Compound & Space group & System & Theory & Remark & Result & lab value \\
\hline
BaSrBiSbO6 & R3, No. 146 & - & PBEsol & - & energy of formation -2.1 eV per atom & - \\
Mn2FeGa & P4/mmm, No. 123 & - & HSE06 & doubtful: it relaxed to a cell whose proportions differ from the given one's by over 8% & net moment 2.7 μB per atom & Mn2FeGa (tetragonal Heusler (D0_22-type), I4/mmm): saturation moment per atom 0.1775 μB (5 K, magnetometry) \\
Sr2Cu3Sn & R-3m, No. 166 & - & PET-OMat-S (machine-learned potential) & - & elastic constant C44 16.77 GPa; Poisson's ratio (Hill average) 0.326; longitudinal speed of sound in a polycrystal 3.569 km/s; transverse speed of sound in a polycrystal 1.812 km/s; elastic Debye temperature 215.8 K & - \\
CuSnSb2 & Cmmm, No. 65 & - & LDA & doubtful & mean Fermi velocity 9.027 10⁵ m/s & - \\
AgYTe2 & R3m, No. 160 & - & HSE06 & without LO-TO splitting & top optical phonon 213 cm⁻¹ & - \\
NiWP2 & P63/mmc & - & PBEsol+DMFT & - & calculated band gap 0.0 eV & - \\
Hf3TiRh2 & P4/mmm & - & r2SCAN & - & volume 18 Å³ per atom & - \\
LiCu2Rh3S6 & R-3, No. 148 & - & r2SCAN & doubtful: the cell and its end members may not have kept one structure & energy of mixing from LiRhS2 and CuRhS2 in the P-3m1 structure 2.555 meV/atom & - \\
YFe2SiP & I4mm & - & PBEsol & without LO-TO splitting & top optical phonon 434 cm⁻¹ & - \\
Lu10CuAu & I4/mmm, No. 139 & - & r2SCAN & - & density 10.48 g/cm³; mean distance to the nearest neighbour 3.191 Å; lattice constant a 4.826 Å; lattice constant c 27.36 Å; mean distance from the Lu site to its first shell of neighbours 3.410 Å & - \\
InGa3Te2S2 & P3m1 & - & r2SCAN+D3(BJ) & - & hole mass (harmonic mean over directions) 0.288 m_e & - \\
MgCdO2 & I-42d, No. 122 & - & HSE06 & - & calculated band gap 2.7 eV & - \\
PbSn4Te5 & C2/m & - & PBEsol & - & energy of formation -0.3 eV per atom & - \\
Sc3As2S & Immm & - & r2SCAN & doubtful: the average over energy may be far from the value at the Fermi level itself, and can even change the other way & density of states within about 0.2 eV of the Fermi level 0.293 states/eV per atom & - \\
TaMo3Se7Te & P3m1 & at 4.5 GPa & rVV10 & - & volume 21 Å³ per atom & - \\
half-Heusler HfIrSb & - & - & PBEsol & - & hole mass (harmonic mean over directions) 0.297 m_e; shear modulus (Hill average) 76.67 GPa; Young's modulus (Hill average) 200.2 GPa; elastic constant C11 265.4 GPa; elastic constant C12 125.0 GPa & - \\
InAl2Sb3 & Imm2, No. 44 & - & HSE06 & - & calculated band gap 1.6 eV & - \\
SrMg2H6 & P4/mmm, No. 123 & - & N12 & - & hole mass (harmonic mean over directions) 0.591 m_e; shear modulus (Hill average) 27.10 GPa; Young's modulus (Hill average) 67.56 GPa; elastic constant C11 86.74 GPa; elastic constant C12 9.07 GPa & - \\
Ca4As2BrI & R-3m & - & HSE06 & - & calculated band gap 2.2 eV & - \\
In3AlP3As & R3m, No. 160 & - & r2SCAN & without LO-TO splitting & top optical phonon 389 cm⁻¹ & - \\
ZrGa2Ge & I4/mmm & - & r2SCAN & - & resistivity times mean free path, ρλ (in the basal plane) 10.97 10⁻¹⁶ Ω m²; resistivity times mean free path, ρλ (along c) 9.888 10⁻¹⁶ Ω m² & - \\
ScAsO4 & Cmmm, No. 65 & - & MACE-MPA-0 (machine-learned potential) & without LO-TO splitting & top optical phonon 747 cm⁻¹ & - \\
Ti2Ge2O7 & C2/m, No. 12 & - & PBEsol+DMFT & - & largest lasting moment of a d shell in the paramagnet 0.586 μB; largest instantaneous moment of a d shell 1.321 μB; mass enhancement of the quasiparticles 2.432 & - \\
TiPtPd2 & P4/mmm, No. 123 & - & HSE12 & - & calculated band gap 0.0 eV & - \\
Fr3Cs3H2F4 & C2/m, No. 12 & - & PET-MAD-S 1.6 (machine-learned potential) & - & volume 30 Å³ per atom & - \\
InPb & P4/mmm, No. 123 & - & r2SCAN & - & density of states within about 0.2 eV of the Fermi level 0.490 states/eV per atom; mean Fermi velocity 12.77 10⁵ m/s & - \\
YLi5F8 & I-4m2, No. 119 & same cell size and shape as LaLi5F8 & SevenNet-l3i5 (machine-learned potential) & without LO-TO splitting & top optical phonon 480 cm⁻¹ & - \\
Hf4Zr & I4/m, No. 87 & - & PBEsol & - & resistivity at 300 K 41 μΩ cm & - \\
MgNi2Al & P4/mmm, No. 123 & uniaxially strained by +2.25% along [110], zero transverse strain & LDA & - & density of states within about 0.2 eV of the Fermi level 0.538 states/eV per atom; mean Fermi velocity 4.953 10⁵ m/s; energy relative to the unstrained cell 4.135 meV/atom; uniaxial stress, positive in tension 4.856 GPa & - \\
HfFe5 & F-43m, No. 216 & uniaxial strain ε = +3.6% along [110] & OFR2 & - & density of states within about 0.2 eV of the Fermi level 0.573 states/eV per atom; spin polarisation near the Fermi level -17.83 %; largest spin moment on one atom 2.954 μB & - \\
Hf2Nb2CN2 & Imm2, No. 44 & - & BEEF-vdW & - & calculated band gap 0.0 eV & - \\
D019 Fe3Sn & - & biaxially strained by -1.2% in the (0001) plane & SCAN+rVV10 & - & calculated band gap 0.0 eV & - \\